Crystal & Space group & Case & Method & Remark & Result & expt. \\
\hline
CuO8V3 & C2/m, #12 & ε_biax = +0.5% in the (010) plane & DFT (r2SCAN) & doubtful & maximum local spin moment 0.741 Bohr magnetons; total energy per atom referenced to zero strain 0.206 meV per atom; mean in-plane normal stress in the tension-positive convention 0.531 GPa; average DOS within approximately ±0.4 eV of the Fermi level 0.269 states/eV per atom; electron spin polarization in an energy window around E_F 25.09 % & - \\
Bi2MnSr & I-4m2, #119 & at 3 gigapascals & hybrid DFT (HSE06) & - & maximum local spin moment 4.453 Bohr magnetons & Bi2MnSr (I4/mmm) at ambient pressure: ordered moment 3.75 μB (single crystal, for Mn, 10 K, single-crystal neutron diffraction) \\
CoO3Ru & R-3, #148 & - & DFT-PBEsol & - & maximum local spin moment 0.716 Bohr magnetons & - \\
murdochite-type Mg6MnO8 & - & uniaxially strained by +1% along [001] & PBE0-1/3 & - & maximum local spin moment 3.045 Bohr magnetons & - \\
rhombohedral BiFeO3 & R3c & -2% biaxial strain in the (11-20) plane & DFT-PBEsol & - & maximum local spin moment 3.477 Bohr magnetons; total energy per atom referenced to zero strain 4.948 meV per atom; mean in-plane normal stress in the tension-positive convention -3.360 GPa & BiFeO3 (R3c): ordered moment 3.9 μB (for Fe, give or take 0.2, including the spin that spreads onto neighbouring oxygen, at 5 K, by inelastic neutron scattering, on a single crystal) \\
cubic double perovskite NiO6Sr2W & - & - & vdW-DF-cx & - & maximum local spin moment 1.591 Bohr magnetons & NiO6Sr2W (tetragonal B-site ordered double perovskite, I4/m): ordered moment 1.9 μB (for Ni, 1.5 K, neutron powder diffraction) \\
HgMn3Se3Te & P3m1, #156 & ferromagnetic order & DFT (r2SCAN) & - & maximum local spin moment 4.568 Bohr magnetons & - \\
C6H6Cl6FeO9Ru2 & P-1 & at 0.5 GPa & optB88-vdW & - & maximum local spin moment 3.523 Bohr magnetons & - \\